First-principles data

At the PET-OMat-S (machine-learned potential) level, CdHg6Se3Te4 (R3m) shows a formation energy of -0.21 eV per atom. At the PBEsol level, Y3LuO6 (R3) (remark: doubtful) shows a hole mass (harmonic mean over directions) of 2.014 m_e. According to MACE-MPA-0 (machine-learned potential), ordered TiSi0.5Ge0.5 (Pmmm) (-0.8% strain applied along the [100] axis) has an energy relative to the unstrained cell of 0.290 meV/atom and a uniaxial stress, positive in tension of -0.754 GPa. According to PET-OMat-S+D3(BJ) (machine-learned potential), Al3PAs2 (P63mc) has a bulk modulus of 78 GPa. In the lab, CdSiAs2 (chalcopyrite, I-42d) at ambient pressure shows a density of 5.12 g/cm³ (from lattice constants). At the LDA level, CdSiAs2 (P3m1) (under 3 GPa) shows a lattice constant a of 3.942 Å, a lattice constant c of 6.731 Å, a density of 5.321 g/cm³, a mean distance to the nearest neighbour of 2.363 Å, a shortest distance from Cd to its first shell of neighbours of 2.493 Å and a longest distance from Cd to its first shell of neighbours of 2.562 Å. In the lab, unstrained ZrTiO4 (alloy, Pbcn) shows a band gap of 3.65 eV (diffuse reflectance at room temperature). At the LDA level, ZrTiO4 (Cm) (+1.6% uniaxial strain along [010], other dimensions held) shows a computed band gap of 3.08 eV. At the PBEsol level, AgNiAsCl (R3m) shows a density of 6.633 g/cm³, a mean distance to the nearest neighbour of 2.391 Å, a lattice constant a of 3.264 Å, a lattice constant c of 22.55 Å and a mean distance from the As site to its 4 nearest neighbours of 2.344 Å. At the PET-MAD-S 1.6 (machine-learned potential) level, lithium niobate-type ZnGeO3 shows a volume of 9.5 Å³ per atom. According to PBEsol, Sr2TiPbO6 (I4/m) has an electron effective mass of 0.38 electron masses. In experiments on WO3 (P21/c), the band gap is 2.7 eV. At the PBE0@PBE level, WO3 (P4/nmm) shows a computed band gap of 2.80 eV. At the PBE level, alpha-LiAlO2 (-1.5% strain applied along the [0001] axis) shows a static dielectric constant of 11.8. Experiment gives BaHgSe2 (Pmc21) a band gap of 1.56 eV (optical diffuse reflectance spectroscopy). At the WC level, BaHgSe2 (R-3m) shows a computed band gap of 1.80 eV.